Simulation summary

| Formula | Symmetry | Case | Method | Remark | Result | measured |
|---|---|---|---|---|---|---|
| Bi1 Ga1 In1 Sb1 | R3m | biaxial ε_∥ = +1.5%, (10-10) plane | DFT-PBEsol | - | unit-cell parameter c 22.74 Å; density 6.346 g/cm³; average nearest-neighbor distance 2.765 Å; shortest In–neighbor distance in the first coordination shell 2.846 Å; d_max from In to its first coordination shell 2.864 Å; strain perpendicular to the (10-10) plane -1.308 % | - |
| Cu1 K1 O6 Se1 | P312 | at p = 12 GPa | DFT-PBE | doubtful | unit-cell parameter c 5.372 Å | - |
| K1 Li1 Se1 | P4/nmm | uniaxial strain ε = -0.8% along [100] | DFT-PBEsol | - | unit-cell parameter c 7.211 Å; density 2.919 g/cm³; average nearest-neighbor distance 2.842 Å; shortest Li–neighbor distance in the first coordination shell 2.613 Å; d_max from Li to its first coordination shell 2.630 Å; mean lateral strain ε_lat 0.192 % | unstrained K1 Li1 Se1 (P4/nmm): a = 4.517, c = 7.241 Å (Guinier X-ray powder diffraction) |
| Bi2 Se1 | P-3m1 | biaxial ε_∥ = +1.2%, (10-10) plane | DFT-PBEsol | - | unit-cell parameter c 24.27 Å; density 9.058 g/cm³; average nearest-neighbor distance 3.011 Å; shortest Se–neighbor distance in the first coordination shell 2.923 Å; d_max from Se to its first coordination shell 3.250 Å; strain perpendicular to the (10-10) plane -1.365 % | - |
| ordered Ga0.125Al0.875P | R3m | biaxial ε_∥ = +1%, (11-20) plane | DFT-PBEsol | - | unit-cell parameter c 76.50 Å; density 2.538 g/cm³; average nearest-neighbor distance 2.373 Å; shortest Al–neighbor distance in the first coordination shell 2.372 Å; d_max from Al to its first coordination shell 2.387 Å; strain perpendicular to the (11-20) plane -0.618 % | - |
| zircon-type ZrSiO4 | - | biaxial ε_∥ = +0.5%, (100) plane | DFT-r2SCAN | - | unit-cell parameter c 6.026 Å; density 4.595 g/cm³; average nearest-neighbor distance 1.712 Å; shortest O–neighbor distance in the first coordination shell 1.628 Å; d_max from O to its first coordination shell 1.629 Å; strain perpendicular to the (100) plane -0.261 % | unstrained ZrSiO4 (tetragonal, I41/amd): a = 6.593, c = 5.942 Å; unstrained ZrSiO4 (zircon (high), I41/amd): density 4.68 g/cm³ |
| Ag1 In1 | P-6m2 | uniaxial strain ε = -2% along [11-20] | DFT-PBEsol | - | unit-cell parameter c 4.540 Å; density 9.270 g/cm³; average nearest-neighbor distance 2.916 Å; shortest In–neighbor distance in the first coordination shell 2.916 Å; d_max from In to its first coordination shell 3.216 Å; mean lateral strain ε_lat 1.059 % | - |
| Cr1 N1 | I4/mmm | biaxial ε_∥ = +2.4%, (100) plane | DFT-PBEsol | - | unit-cell parameter c 4.157 Å; density 6.304 g/cm³; average nearest-neighbor distance 2.046 Å; shortest N–neighbor distance in the first coordination shell 2.046 Å; d_max from N to its first coordination shell 2.078 Å; strain perpendicular to the (100) plane -1.777 % | unstrained Cr1 N1 (B1, Fm-3m): density 6.1 g/cm³ (X-ray density) |
| hexagonal Mg2Ni | P6222 | +2.4% biaxial strain in the (10-10) plane | DFT-PBEsol | - | unit-cell parameter c 13.37 Å; density 3.465 g/cm³; average nearest-neighbor distance 2.631 Å; shortest Ni–neighbor distance in the first coordination shell 2.556 Å; d_max from Ni to its first coordination shell 2.721 Å; strain perpendicular to the (10-10) plane -1.650 % | unstrained Mg2Ni (Mg2Ni type, P6222): density 3.46 g/cm³; unstrained Mg2Ni (hexagonal, P6222): a = 5.19, c = 13.22 Å |
| Fe1 Mn1 Pt6 | P4/mmm | biaxial ε_∥ = +0.8%, (100) plane | DFT-PBEsol | - | unit-cell parameter c 7.798 Å; density 18.29 g/cm³; average nearest-neighbor distance 2.720 Å; shortest Pt–neighbor distance in the first coordination shell 2.715 Å; d_max from Pt to its first coordination shell 2.773 Å; strain perpendicular to the (100) plane -0.904 % | - |
| Bi2 Ca1 Mn1 | P4/nmm | biaxial ε_∥ = +3.6%, (100) plane | DFT-PBEsol | - | unit-cell parameter c 10.91 Å; density 7.843 g/cm³; average nearest-neighbor distance 3.022 Å; shortest Ca–neighbor distance in the first coordination shell 3.370 Å; d_max from Ca to its first coordination shell 3.721 Å; strain perpendicular to the (100) plane -2.838 % | unstrained Bi2 Ca1 Mn1 (P4/nmm): a = 4.5, c = 11.08 Å (diffraction) |
| Bi1 Li1 O2 | P4mm | biaxial ε_∥ = +4.5%, (100) plane | PBE+D3(BJ) | - | unit-cell parameter c 3.712 Å; density 7.220 g/cm³; average nearest-neighbor distance 2.041 Å; shortest Li–neighbor distance in the first coordination shell 1.936 Å; d_max from Li to its first coordination shell 2.063 Å; strain perpendicular to the (100) plane -5.266 % | - |
| Pt2 Se4 Ta1 Te2 | C2/m | - | DFT-PBEsol | doubtful | unit-cell parameter c 5.801 Å | - |
| Fe1 Mn1 Ni3 Pd3 | P-4m2 | biaxial ε_∥ = -1.6%, (100) plane | DFT-PBEsol | - | unit-cell parameter c 7.286 Å; density 10.18 g/cm³; average nearest-neighbor distance 2.517 Å; shortest Mn–neighbor distance in the first coordination shell 2.606 Å; d_max from Mn to its first coordination shell 2.712 Å; strain perpendicular to the (100) plane 1.926 % | - |
| N5 Ti4 V1 | R-3m | biaxial ε_∥ = +1.5%, (11-20) plane | DFT-r2SCAN | - | unit-cell parameter c 36.97 Å; density 5.436 g/cm³; average nearest-neighbor distance 2.108 Å; shortest N–neighbor distance in the first coordination shell 2.094 Å; d_max from N to its first coordination shell 2.155 Å; strain perpendicular to the (11-20) plane -0.868 % | - |
| Al1 Cu1 | R-3m | biaxial ε_∥ = +1.6%, (10-10) plane | DFT-PBE | - | unit-cell parameter c 12.56 Å; density 5.363 g/cm³; average nearest-neighbor distance 2.618 Å; shortest Al–neighbor distance in the first coordination shell 2.618 Å; d_max from Al to its first coordination shell 2.826 Å; strain perpendicular to the (10-10) plane -1.687 % | unstrained Al1 Cu1 (η, C2/m): density 5.31 g/cm³ |